DFT results

| crystal | symmetry | case | method | remark | result | experiment |
|---|---|---|---|---|---|---|
| MgSn3O4 | P4mm | - | optB88-vdW | - | effective mass of electrons 0.48 m_e | - |
| tetragonal zirconium oxide | - | under uniaxial strain of -3% in the [001] direction | PBEsol | without LO-TO splitting | top zone-centre optical mode 679 cm⁻¹ | unstrained ZrO2 (tetragonal, P42/nmc): highest zone-centre phonon 648 cm⁻¹ (powder, Raman spectroscopy) |